Computed values

According to DFT-PBEsol, Mg5Pd (P-62m, #189) has a resistivity at 300 K of 6.3 μΩ cm. At the DFT-PBEsol level, ordered Ge0.4Sn0.6 (Imma, #74) shows a lowest optical phonon at the zone centre (negative if imaginary) of 35.57 cm⁻¹. According to HSE12, Mg2SiS4 (Fd-3m, #227) has a calculated smallest direct gap of 2.570 eV. At the r²SCAN+D3(BJ)-ATM level, AuAg2K3F6 (C2/m, #12) shows a mean electron effective mass of 1.14 electron masses. At the mBEEF level, Zn3Mo (Pmm2, #25) shows a calculated band gap of 0.00 eV. In experiments on BiAuSr (P63/mmc), the volume is 28.80 Å³/atom (diffraction). At the PET-OMat-S (machine-learned potential) level, BiAuSr (I41md, #109) shows a volume of 31.8 Å³ per atom. In experiments on AlNaCs2F6 (R-3m), the volume is 16.42 Å³/atom (diffraction). According to DFT-r2SCAN, AlNaCs2F6 (Fm-3m, #225) has a volume of 15.9 Å³ per atom. According to PET-OMat-S (machine-learned potential), Ga3BP3Bi (Amm2, #38) (remark: without LO-TO splitting) has a highest zone-center phonon frequency of 617 cm⁻¹. According to DFT-HSE06, Cs2LaAgBr6 (Fm-3m) has a volume of 38.9 Å³ per atom. When SrSe (Fm-3m) is measured, the volume is 30.23 Å³/atom (diffraction). According to PET-OMAD-S (machine-learned potential), rock-salt SrSe (Fm-3m) has a volume of 29.7 Å³ per atom. According to r²SCAN+D3(BJ), TiZrHfS6 (Cm, #8) (+1.2% strain applied along the [010] axis) has a lattice constant a of 13.12 Å, a lattice constant b of 3.620 Å, a lattice constant c of 8.496 Å, a density of 4.354 g/cm³, a mean distance to the nearest neighbour of 2.481 Å and a shortest distance from Zr to its first shell of neighbours of 2.528 Å. At the DFT-HSE06 level, Co6GdLaB4 (P6/mmm, #191) (remark: doubtful) shows a volume of 11.0 Å³ per atom. According to AM05, InRuBa2O6 (Fm-3m, #225) ((111)-plane biaxial strain: +1.5%) (remark: not the ground state) has a net magnetic moment of 0.30 μB per atom. At the vdW-DF-C09 level, Mn2MgSe2Te (Imm2, #44) (fixed MgZn2Se2Te cell) shows a net magnetic moment of 1.67 μB per atom. Experiment gives unstrained SrO (Fm-3m) a band gap of 5.8 eV. According to DFT-HSE06, SrO (P42/mnm) (on the lattice of BaO) has a calculated band gap of 3.27 eV. When PdCo (alloy, Fm-3m) is measured, the saturation moment per atom is 1.165 μB (magnetic induction). According to r²SCAN+rVV10, PdCo (P4/mmm, #123) has a net magnetic moment of 1.18 μB per atom. According to MN15, Sr3STe2 (I4/mmm, #139) has a calculated smallest direct gap of 3.731 eV. At the PBE0 level, Ag2BeI3Br (Cm, #8) shows a calculated smallest direct gap of 4.329 eV. According to SevenNet-0+D3(BJ) (machine-learned potential), ordered AlOI0.75Br0.25 (Cm, #8) has a volume of 18.7 Å³ per atom. According to DFT-r2SCAN, InAlN2 (P3m1) (-1.6% uniaxial strain along [1-100]) has an energy relative to the unstrained cell of 2.326 meV/atom and a uniaxial stress, positive in tension of -3.532 GPa. According to DFT (LDA), RhScSi (P-62m, #189) (remark: doubtful: it includes the strain energy of another functional's geometry) has a formation energy of -1.14 eV per atom. According to SevenNet-0 (machine-learned potential), BiAgCd (P63mc, #186) has a formation energy of 0.03 eV per atom. At the DFT-r2SCAN level, ordered ZnSnSb0.5P1.5 (C2, #5) shows a mean distance from P to its 4 nearest neighbours of 2.471 Å and a mean distance from Sb to its 4 nearest neighbours of 2.689 Å. At the DFT-HSE06 level, AlAgPd2 (P4/mmm, #123) shows a density of states within about 0.2 eV of the Fermi level of 0.234 states/eV per atom and a mean Fermi velocity of 11.10 10⁵ m/s.